[r2SCAN+rVV10 shifted to the HSE06 gap] lithium barium tin telluride Li2BaSnTe4 (I-42m): ordinary index no at 589 nm (E ⊥ c) = 3.03, refractive index nc at 589 nm = 2.88
[r2SCAN+rVV10 shifted to the HSE06 gap] LiScTeSe (P3m1): ordinary index no at 589 nm (E ⊥ c) = 3.17, refractive index nc at 589 nm = 2.60
[r2SCAN+U shifted to the HSE06 gap] calcium magnesium iron oxide CaMg14FeO16 (Pmmm): n (E ∥ a, λ = 589 nm) = 1.79, refractive index for 589 nm light polarised parallel to the b-axis = 1.78, refractive index nc at 589 nm = 1.77
[r2SCAN+rVV10 shifted to the HSE06 gap] KSr3Br7 (C2/m): RI at 589 nm (close to the ab-plane normal) = 1.77, RI at 589 nm (vibration direction 8° from a) = 1.77, refractive index for 589 nm light polarised parallel to the b-axis = 1.79
[r2SCAN+U shifted to the HSE06 gap] Zn2NiMn3O8 (C2/m): RI at 589 nm (vibration direction 21° from a) = 2.46, refractive index for 589 nm light polarised parallel to the b-axis = 2.49, refractive index at 56° from [001] at a wavelength of 589 nm = 2.53
[r2SCAN+rVV10 shifted to the HSE06 gap] C16H11BrO (Pc): n (E ∥ a, λ = 589 nm) = 1.99, refractive index for 589 nm light polarised parallel to the b-axis = 2.11, n(589 nm, E ⊥ ab) = 2.18
[r2SCAN+rVV10 shifted to the HSE06 gap] sodium manganese zirconium telluride Na2MnZr2Te6 (C2/m): refractive index at 33° from [001] at a wavelength of 589 nm = 3.06, RI at 589 nm (vibration direction 16° from a) = 3.58, principal refractive index at 589 nm approximately along b* = 3.83
[r2SCAN+U shifted to the HSE06 gap] CoP2O6 (C2/c): refractive index (589 nm, nearly ⊥ bc plane) = 1.64, refractive index for 589 nm light polarised parallel to the b-axis = 1.65, refractive index at 9° from [001] at a wavelength of 589 nm = 1.66
[r2SCAN+rVV10 shifted to the HSE06 gap] francium gold oxide FrAuO2 (Cmcm): n (E ∥ a, λ = 589 nm) = 1.71, refractive index for 589 nm light polarised parallel to the b-axis = 2.00, refractive index nc at 589 nm = 2.14
[r2SCAN+U shifted to the HSE06 gap] V2O3F3 (P1): refractive index at 589 nm in a direction 3° from the b axis = 2.16, RI at 589 nm (vibration direction 30° from a) = 2.22, refractive index at 17° from [001] at a wavelength of 589 nm = 2.27
[r2SCAN+rVV10 shifted to the HSE06 gap] cesium rubidium tin sulfide CsRbSnS3 (C2/m): refractive index for 589 nm light polarised parallel to the b-axis = 1.97, refractive index (589 nm, nearly ⊥ bc plane) = 2.08, refractive index at 10° from [001] at a wavelength of 589 nm = 2.09
[r2SCAN+rVV10 shifted to the HSE06 gap] ordered Ba0.5Ca0.5Te (I4_1/amd): ordinary index no at 589 nm (E ⊥ c) = 2.58, refractive index nc at 589 nm = 2.59
[r2SCAN shifted to the HSE06 gap] strontium molybdenum oxide SrMoO4 (C2/m): RI at 589 nm (vibration direction 31° from a) = 1.80, refractive index for 589 nm light polarised parallel to the b-axis = 1.82, refractive index at 41° from [001] at a wavelength of 589 nm = 1.85; vs expt.: SrMoO4 (I41/a): refractive index 1.866 (at 1800 nm, in the basal plane, minimum deviation in a prism)
[r2SCAN shifted to the HSE06 gap] tin niobium oxide SnNb2O6 (R3m): ordinary index no at 589 nm (E ⊥ c) = 2.37, refractive index nc at 589 nm = 2.44
[r2SCAN+rVV10 shifted to the HSE06 gap] potassium terbium dysprosium selenide K2TbDySe4 (P2/m): n(589 nm, E ⊥ ab) = 2.32, refractive index for 589 nm light polarised parallel to the b-axis = 2.49, n (E ∥ a, λ = 589 nm) = 2.49
[r2SCAN shifted to the HSE06 gap] Ba3Mo2O6N2 (R-3m): ordinary index no at 589 nm (E ⊥ c) = 2.03, refractive index nc at 589 nm = 2.30
[r2SCAN shifted to the HSE06 gap] AuSb(PO4)2 (C2/m): refractive index for 589 nm light polarised parallel to the b-axis = 1.70, RI at 589 nm (vibration direction 31° from a) = 1.70, refractive index at 42° from [001] at a wavelength of 589 nm = 1.78
[r2SCAN shifted to the HSE06 gap] sodium plutonium titanium sulfide Na3Pu2TiS6 (C2/m): refractive index for 589 nm light polarised parallel to the b-axis = 2.50, RI at 589 nm (close to the ab-plane normal) = 2.27, RI at 589 nm (vibration direction 5° from a) = 4.07
[r2SCAN shifted to the HSE06 gap] Li3AlBi2 intermetallic (Ibam): n (E ∥ a, λ = 589 nm) = 3.95, refractive index for 589 nm light polarised parallel to the b-axis = 4.50, refractive index nc at 589 nm = 4.66
[r2SCAN+rVV10 shifted to the HSE06 gap] C20H14F2O3 (P-1): RI at 589 nm (vibration direction 35° from a) = 1.70, refractive index at 589 nm in a direction 28° from the b axis = 1.80, refractive index at 30° from [001] at a wavelength of 589 nm = 2.02
[r2SCAN+rVV10 shifted to the HSE06 gap] thallium zirconium tin selenide Tl2Zr2SnSe6 (C2/m): refractive index for 589 nm light polarised parallel to the b-axis = 3.81, refractive index at 3° from [001] at a wavelength of 589 nm = 3.67, refractive index (589 nm, nearly ⊥ bc plane) = 4.40
[r2SCAN shifted to the HSE06 gap] yttrium silver tin sulfide YAgSn2S4 (P2/m): refractive index (589 nm, nearly ⊥ bc plane) = 3.79, refractive index at 3° from [001] at a wavelength of 589 nm = 4.10, refractive index for 589 nm light polarised parallel to the b-axis = 4.12
[r2SCAN shifted to the HSE06 gap] barium beryllium arsenide BaBe8As6 (R-3): ordinary index no at 589 nm (E ⊥ c) = 3.43, refractive index nc at 589 nm = 3.37
[r2SCAN shifted to the HSE06 gap] CsKSiO3 (P-1): RI at 589 nm (vibration direction 23° from a) = 1.61, refractive index at 44° from [001] at a wavelength of 589 nm = 1.62, principal refractive index at 589 nm approximately along b* = 1.63
[r2SCAN shifted to the HSE06 gap] lithium copper hafnium selenide LiCuHfSe3 (P2_1/m): refractive index at 33° from [001] at a wavelength of 589 nm = 3.01, RI at 589 nm (vibration direction 48° from a) = 3.40, refractive index for 589 nm light polarised parallel to the b-axis = 3.67
[r2SCAN+U shifted to the HSE06 gap] magnesium manganese iron oxide Mg14MnFeO16 (Pmmm): n (E ∥ a, λ = 589 nm) = 1.80, refractive index for 589 nm light polarised parallel to the b-axis = 1.81, refractive index nc at 589 nm = 1.78
[r2SCAN+rVV10 shifted to the HSE06 gap] Rb2MgPo2 (Ibam): n (E ∥ a, λ = 589 nm) = 2.39, refractive index for 589 nm light polarised parallel to the b-axis = 2.39, refractive index nc at 589 nm = 2.46
[r2SCAN shifted to the HSE06 gap] Li6BiSb (R-3m): ordinary index no at 589 nm (E ⊥ c) = 3.75, refractive index nc at 589 nm = 3.72
[r2SCAN shifted to the HSE06 gap] Sr2PdTeO6 (C2/m): RI at 589 nm (vibration direction 10° from a) = 1.97, refractive index for 589 nm light polarised parallel to the b-axis = 2.10, RI at 589 nm (close to the ab-plane normal) = 2.16
[r2SCAN+U shifted to the HSE06 gap] barium dysprosium cobalt oxide BaDy2CoO5 (Pnma): n (E ∥ a, λ = 589 nm) = 2.08, refractive index for 589 nm light polarised parallel to the b-axis = 2.04, refractive index nc at 589 nm = 2.07
[r2SCAN+rVV10 shifted to the HSE06 gap] Rb2CuBr2Cl4 (I4/mmm): ordinary index no at 589 nm (E ⊥ c) = 2.02, refractive index nc at 589 nm = 2.46
[r2SCAN+rVV10 shifted to the HSE06 gap] potassium lanthanum plutonium sulfide K3LaPu2S6 (C2/m): RI at 589 nm (close to the ab-plane normal) = 2.06, RI at 589 nm (vibration direction 5° from a) = 2.29, refractive index for 589 nm light polarised parallel to the b-axis = 2.32